AlGaSe5 (space group I-4), at 1 GPa by DFT (r2SCAN) => change in volume -3.840 %
Cs2Li2Cd2Te3Se (space group C2) by DFT-PBEsol (remark: without LO-TO splitting) => highest zone-center phonon 304 cm-1
CsAlTe2 (space group C2/c) by SevenNet-l3i5 (machine-learned potential) => volume 44.1 Å³/atom
ScGe2SbSeS4 (space group Cm) by DFT (LDA) (remark: doubtful: it includes the strain energy of another functional's geometry) => formation energy -0.72 eV/atom
selenium (space group P3121) by HSE06+D3(BJ) => computed smallest direct gap 1.457 eV [lab value: smallest direct gap 1.95 eV (at an unstated temperature)]
KBaHgSb (space group F-43m) by vdW-DF3-opt2 => lowest optical phonon at the zone centre (negative if imaginary) 48.92 cm⁻¹
ordered CaHgSi0.5Ge0.5 (space group P-6m2) by hybrid DFT (HSE06) => formation energy -0.43 eV/atom
La3YSc4Sb4 (space group I4mm), +5.4% shear strain between [001] and [100] by PET-MAD-S 1.6 (machine-learned potential) (remark: without LO-TO splitting) => highest zone-center phonon 237 cm-1
Cd3HgTl4Cl4 (space group I-42m), +2.4% biaxial strain in the (001) plane, other dimensions held by DFT (r2SCAN) (remark: without LO-TO splitting) => highest zone-center phonon 108 cm-1
WCoGe (space group P63mc), on the lattice of NbCoGe by DFT-PBEsol => mean distance to the nearest neighbour 2.395 Å, mean distance from the W site to its 14 nearest neighbours 2.847 Å
ordered Hg0.25Cd0.75S0.75Te0.25 (space group R3m) by Stillinger-Weber (force field) => volume 26.8 Å³/atom
ordered Cd0.4Hg0.2Zn0.4Te (space group R3m) by PET-OMAD-S+D3(BJ) (machine-learned potential) => bulk modulus 48 GPa